Calculated properties

Calculations on Rb3CuS2 (space group R-3c, no. 167) with r2SCAN+rVV10 yield a formation energy from the elements of -1.06 eV/atom.
Calculations on Hg2SnSe4 (space group Pmn21, no. 31) with r2SCAN+rVV10 yield a formation energy from the elements of -0.31 eV/atom.
With r²SCAN, we obtain for ordered Ta1.5Nb0.5Os2Ga (space group R-3m, no. 166) a formation energy from the elements of -0.35 eV/atom.
With r²SCAN, we obtain for ordered Ta0.5Nb0.5O2I (space group Pm, no. 6) a calculated density of 6.20 g/cm3, a signed distance to the hull of all other phases (positive above) of 7 meV/atom and an E_coh per atom of 5.78 eV/atom.
Calculations on GdRu3B2 (space group P6/mmm, no. 191) with PBE yield a formation energy from the elements of -0.45 eV/atom.
Calculations on TiCr2H6 (space group Immm, no. 71) with r²SCAN yield a shear modulus of 63 GPa and a Young's modulus E of 155 GPa.
With HSE06, we obtain for cubic inverse perovskite Ca3SiO a computed electronic band gap of 0.46 eV. Measurements on Ca3SiO (Pnma) find a band gap of 0.87 eV (powder, diffuse reflectance).
With PBE, we obtain for V5Ga2Ge (space group I4/mcm, no. 140) (ISPIN = 1) a calculated density of 6.92 g/cm3, an E_coh per atom of 4.72 eV/atom and a Fermi-level density of states of 0.91 per eV per atom.
With r²SCAN, we obtain for Rh3P2 (space group P-4m2, no. 115) a net magnetic moment μ of 0.00 Bohr magnetons per atom.
With r²SCAN, we obtain for BaMnF4 (space group Cmc21, no. 36) a cell volume per atom of 15.8 A^3/atom. When it is measured, the volume is 16.13 Å³/atom (296 K, diffraction).
Calculations on Ag2Mo3O10 (space group Fmm2, no. 42) with r²SCAN yield a computed lowest direct bandgap of 2.03 eV.
Calculations on double perovskite NaBa2IO6 with r2SCAN+rVV10 yield a net magnetic moment μ of 0.00 Bohr magnetons per atom.
Calculations on LiSrP (space group P-6m2) with HSEsol yield a net magnetic moment μ of 0.00 Bohr magnetons per atom.
Calculations on Mn3Si (space group P63/mmc, no. 194) with PBE yield a shear modulus of 68 GPa and a Young's modulus E of 182 GPa.
Calculations on NaMn2AsSe (space group P4mm) with r²SCAN yield a maximum local moment m_max of 4.00 μB, a magnetisation μ0M of 0.00 T and a magnetic energy difference ΔE = E_other − EFM (lowest-energy other order) of -459.5 meV per magnetic atom.
Calculations on AgMnCl4 (space group Fdd2, no. 43) with r2SCAN+U yield a formation energy from the elements of -1.05 eV/atom.